Calculated properties

rVV10 run on Pt3STeSe4 (#1) finished: ΔE_f = -0.36 eV/atom
AM05 run on MgHgGe2P4 (I-4) finished: ΔE_f = -0.19 eV/atom
HSE06 run on magnesium platinum palladium germanide MgPtPdGe (#47) (remark: doubtful: it includes the strain energy of another functional's geometry) finished: ΔE_f = -0.69 eV/atom
r²SCAN+SOC run on zirconium vanadium boride ZrVB4 (#71) finished: ΔE_f = -0.81 eV/atom
LDA run on Cu-Zn-Ga compound Cu6ZnGa (#187) (remark: doubtful: it includes the strain energy of another functional's geometry) finished: ΔE_f = -0.11 eV/atom
PET-OMat-S+D3(BJ) (machine-learned potential) run on InGaAl2Sb4 (P-42m) finished: ΔE_f = -0.05 eV/atom
PET-MAD-S 1.6 (machine-learned potential) run on Sc6P3TeSe2 (#12) finished: ΔE_f = -1.74 eV/atom
r2SCAN run on BaRaCaSeO6 (#216) finished: ΔE_f = -2.33 eV/atom
r²SCAN+rVV10 run on cadmium mercury telluride CdHg2Te3 (#36) finished: ΔE_f = -0.27 eV/atom
PBEsol run on Ba3SrSbBr5 (Imm2) finished: ΔE_f = -2.05 eV/atom
LDA run on kesterite Ag2ZnSiS4 finished: ΔE_f = -0.61 eV/atom
rev-vdW-DF2 run on La-Y-Ag compound LaY3Ag2 (#123) (remark: doubtful: it includes the strain energy of another functional's geometry) finished: ΔE_f = -0.22 eV/atom
r²SCAN+D3(BJ)-ATM run on K2LiScBr6 (I4/m) (remark: doubtful: it includes the strain energy of another functional's geometry) finished: ΔE_f = -2.12 eV/atom
vdW-DF-cx run on SrAg2Cu (R3m) finished: ΔE_f = -0.09 eV/atom
r2SCAN run on InAlBAs3 (#31) finished: ΔE_f = -0.20 eV/atom
PET-OMAD-S (machine-learned potential) run on Cd2Be4S5Se (#160) finished: ΔE_f = -0.80 eV/atom
optB86b-vdW run on AgTlTe (Cmcm) (remark: doubtful: it includes the strain energy of another functional's geometry) finished: ΔE_f = -0.17 eV/atom; vs measured: AgTlTe (Pnma): formation enthalpy = -64 kJ/mol (at 298 K, by electromotive force measurements)
PET-MAD-S 1.6+D3(BJ) (machine-learned potential) run on Cu2Ga2Se3Te (#5) finished: ΔE_f = -0.49 eV/atom
SevenNet-l3i5 (machine-learned potential) run on LaYH4 (P4/nmm), 2 + 2 superlattice finished: ΔE_f = -0.65 eV/atom
r2SCAN run on Mg2Cd2TeS3 (#8) finished: ΔE_f = -1.10 eV/atom
PBEsol run on In3BN4 (#215) finished: ΔE_f = -0.03 eV/atom
SevenNet-0 (machine-learned potential) run on MgGeSe3 (#148) finished: ΔE_f = -0.51 eV/atom
r²SCAN-L run on Nb4WCN4 (P-6m2) finished: ΔE_f = -0.92 eV/atom
r²SCAN+rVV10 run on magnesium beryllium carbide Mg3BeC8 (#71) finished: ΔE_f = 0.45 eV/atom